{"compound": "orthorhombic Fe2CeB6", "space_group": "Immm, no. 71", "method": "DFT-r2SCAN", "atomic volume [Å^3/atom]": 9.1}
{"compound": "Ca2Pd2Bi", "space_group": "C2/c", "method": "DFT-r2SCAN", "atomic volume [Å^3/atom]": 23.4}
{"compound": "cubic nickel diphosphide", "space_group": "Pa-3, no. 205", "experiment": "NiP2 (C2/c): volume = 14.59 Å³/atom (diffraction)", "method": "DFT-PBE", "atomic volume [Å^3/atom]": 13.6}
{"compound": "CeIrPb", "space_group": "P-62m", "method": "DFT-r2SCAN", "atomic volume [Å^3/atom]": 22.9}
{"compound": "TlC4O2F2", "space_group": "P-1", "experiment": "volume = 13.59 Å³/atom (293 K, diffraction)", "method": "r2SCAN+rVV10", "atomic volume [Å^3/atom]": 12.7}
{"compound": "monoclinic TiHfTe", "space_group": "C2/m, no. 12", "system": "spin-unpolarized", "method": "r2SCAN+rVV10", "atomic volume [Å^3/atom]": 22.1}
{"compound": "trigonal CsTmS2O8", "space_group": "P-3m1, no. 164", "method": "DFT-r2SCAN", "atomic volume [Å^3/atom]": 18.1}
{"compound": "rhombohedral BiCdSrH", "space_group": "R-3m, no. 166", "method": "r2SCANh", "atomic volume [Å^3/atom]": 27.4}
{"compound": "tetragonal MnY2BaS5", "space_group": "I4/mcm, no. 140", "method": "DFT-r2SCAN", "atomic volume [Å^3/atom]": 22.6}
{"compound": "rhombohedral calcium magnesium dicarbonate", "space_group": "R32, no. 155", "experiment": "CaMg(CO3)2 (R-3): volume = 10.67 Å³/atom (diffraction)", "method": "DFT-r2SCAN", "atomic volume [Å^3/atom]": 10.9}
{"compound": "triclinic Al2H3P3O12", "space_group": "P1, no. 1", "method": "DFT-r2SCAN", "atomic volume [Å^3/atom]": 14.2}
{"compound": "rhombohedral MnNi3Ag4O8", "space_group": "R-3m, no. 166", "method": "DFT-r2SCAN", "atomic volume [Å^3/atom]": 11.5}